Simulation summary

With r²SCAN+rVV10, we obtain for monoclinic ZrSc2O5 [P21/c, No. 14] (no spin) a formation energy of -3.8 eV/atom.

With r²SCAN+rVV10, we obtain for monoclinic Hf4S5 [Cm, No. 8] a magnetic moment of 0.0 μB/atom.

With r2SCAN, we obtain for hexagonal Cr3Zr2Si5 [P63/mmc, No. 194] a volume of 16 Å³/atom.

With r2SCAN, we obtain for a (130)-oriented surface of orthorhombic Ti2Cu3TlS5 [Cmcm, No. 63] an ionization potential of 4.1 eV.

Calculations on Mg3MoN4 [Pmn21] with DD-RSH-CAM with spin-orbit coupling yield a theoretical band gap of 5.1 eV.

Calculations on rhombohedral Bi2Te3 [R-3m, No. 166] (start: HSE06) with G0W0 from HSE06 with spin-orbit coupling yield a margin of the class by G0W0 of 0.56 eV, an inversion energy by G0W0 (negative if inverted) of -0.56 eV and a lasting inversion energy by G0W0 of -0.56 eV.

With r²SCAN+rVV10, we obtain for monoclinic FeS2C2N2 [C2/m, No. 12] a formation energy of 0.1 eV/atom.

With r2SCAN, we obtain for tetragonal Co2Mg2H [P4/mmm, No. 123] a largest atomic moment of 1.42 μB, a magnetisation of 0.00 T, a size of the spin polarisation at Fermi level of 0.00 % and a lead of parallel spins over the best other order of -9 meV per magnetic atom.

Calculations on cubic Rh4Mn3Ge [Im-3m, No. 229] with r²SCAN+rVV10 yield a formation energy of -0.5 eV/atom.

Calculations on tetragonal Au2VN [I4/mmm, No. 139] with r2SCAN yield a formation energy of -0.3 eV/atom.

With PBEsol+DMFT at 600 K with a fixed double counting, paramagnetic, we obtain for cubic Fe2CrTi3N [Fd-3m, No. 227] (double counting: fixed, bands: pbesol, kelvin: 600) a paramagnet's gap by DMFT of 0.0 eV, a mass enhancement by DMFT of 1.40, an electronic heat capacity coefficient γ by DMFT, per formula unit of 16.3 mJ/(mol K²), a paramagnet's largest lasting local moment along one axis by DMFT of 0.40 μB and a largest instantaneous local moment along one axis by DMFT of 2.06 μB.

With r2SCAN, we obtain for YFeC2 [Amm2] a largest atomic moment of 1.80 μB, a magnetisation of 0.00 T, a size of the spin polarisation at Fermi level of 0.00 % and a lead of parallel spins over the best other order of -32.9 meV per magnetic atom.

With r2SCAN, we obtain for tetragonal GaIn2Mg [P4/mmm, No. 123] a formation energy of 0.0 eV/atom.

Calculations on tetragonal CrO [P42/mmc, No. 131] with the RPA on the spins' coupling (on r²SCAN+U's orbitals) yield a lead of parallel spins by the RPA of -289 meV per magnetic atom.

Calculations on hexagonal AgMoSbS [P63mc, No. 186] with r²SCAN+rVV10 yield a density of 7.23 g/cm³, an energy above competing phases of 157 meV/atom and a cohesive energy of 4.00 eV/atom.

With r2SCAN, we obtain for rhombohedral Ru2Co15Lu2 [R-3m, No. 166] a shear modulus of 75 GPa and a Young's modulus of 198 GPa.

Calculations on triclinic CrPt3CuS5 [P1, No. 1] with r²SCAN+rVV10 yield a formation energy of -0.6 eV/atom.

With r²SCAN+U, we obtain for Ni2WO5 [C2/m] a volume of 11 Å³/atom.

With r2SCAN, we obtain for Ba2Mg3O5 [C2/m] a density of 4.92 g/cm³, an energy above competing phases of 122 meV/atom and a cohesive energy of 5.11 eV/atom.

With r2SCAN, we obtain for orthorhombic Be2CdO3 [Cmc21, No. 36] a formation energy of -2.3 eV/atom.

Calculations on BeIn2Si5S12 [P1] with r2SCAN yield a formation energy of -0.7 eV/atom.

Calculations on tetragonal VNiTeS3 [P4mm, No. 99] with r²SCAN+rVV10 yield a volume of 18 Å³/atom.

Calculations on hexagonal SnNaN [P63mc, No. 186] with r2SCAN yield a volume of 17 Å³/atom. In the lab, it shows a volume of 17.44 Å³/atom (220 K, diffraction).

Calculations on tetragonal CoLaN [P42/mmc, No. 131] (double counting: following, bands: pbesol, kelvin: 600) with PBEsol+DMFT at 600 K, paramagnetic yield a paramagnet's gap by DMFT of 0.0 eV, a mass enhancement by DMFT of 2.22, an electronic heat capacity coefficient γ by DMFT, per formula unit of 19.9 mJ/(mol K²), a paramagnet's largest lasting local moment along one axis by DMFT of 0.74 μB and a largest instantaneous local moment along one axis by DMFT of 1.61 μB.